First-principles data

[DFT-PBEsol] Pb4CdS5 in I4/mmm, #139, in the unit cell of CdPb4Se5: direction-averaged hole mass m_h (harmonic mean) = 0.257 m_0
[MACE-MPA-0 (machine-learned potential)] AlNb15 in Pm-3m, #221: B_0 = 164 GPa
[DFT-PBEsol] HfTi3C3 in Cmcm, #63: θ_D from elastic constants = 641.9 K
[MS-B86bl] Nb2ZrTaW4Si4 in Amm2: atomic volume = 15.5 Å3/atom
[hybrid DFT (HSE06)] HfO2 in Pmn21: atomic volume = 11.1 Å3/atom [expt.: HfO2 (P21/c): volume 11.53 Å³/atom (diffraction)]
[HSE12s] NiPd5Ge4 in Pm, #6, +1.5% strain along the [100] axis, no transverse cell relaxation: electronic DOS in a window of about ±0.2 eV centered on the Fermi energy = 0.152 states/eV per atom, strain energy E_s = 2.103 meV atom⁻¹, uniaxial tensile stress (negative in compression) = 2.874 GPa
[MN15-L] 1T-silicon ditelluride in P-3m1, #164, -2.4% uniaxial strain parallel to [1-100]: electronic DOS in a window of about ±0.2 eV centered on the Fermi energy = 0.329 states/eV per atom, avg. Fermi velocity v_F = 4.901 10⁵ m/s
[DFT-PBEsol] CaF2-type iron disilicide: atomic volume = 12.8 Å3/atom [expt.: FeSi2 (P4/mmm): volume 12.88 Å³/atom (diffraction)]
[r2SCAN+rVV10] Al6NiPtTi4 in Imm2, #44, (001) biaxial strain, ε_∥ = +1%, ε_⊥ = 0: electronic DOS in a window of about ±0.4 eV centered on the Fermi energy = 0.667 states/eV per atom, strain energy E_s = 3.011 meV atom⁻¹, mean in-plane stress σ_∥ (positive = tensile) = 3.060 GPa
[r2SCAN+SOC] Y4SiSe3 in I4/mmm, #139: electronic DOS in a window of about ±0.2 eV centered on the Fermi energy = 0.317 states/eV per atom
[hybrid DFT (HSE06)] cubic double perovskite barium iron molybdenum oxide (remark: doubtful): maximum local spin moment = 4.028 μ_B [expt.: ordered moment 4.1 μB (for Fe, give or take 0.1, at 10 K, by neutron diffraction, on a powder)]
[DFT-PBEsol] MgLa2CrO6 in R-3, +1.6% biaxial strain in the (0001) plane: net magnetic moment μ = 0.20 μB per atom
[v2-sregTM] TiVO3 in Pm-3m (remark: not the ground state): net magnetic moment μ = 0.49 μB per atom
[MS1] C2H7N3O2 in P-1, #2, at a pressure of 3 GPa (remark: doubtful): direction-averaged hole mass m_h (harmonic mean) = 2.968 m_0
[optPBE-vdW] In4AlGa5As8Bi2 in C2, #5: atomic volume = 28.3 Å3/atom
[PET-OMat-S (machine-learned potential)] Fe2Pt2PdNi2 in C2/m: atomic volume = 12.8 Å3/atom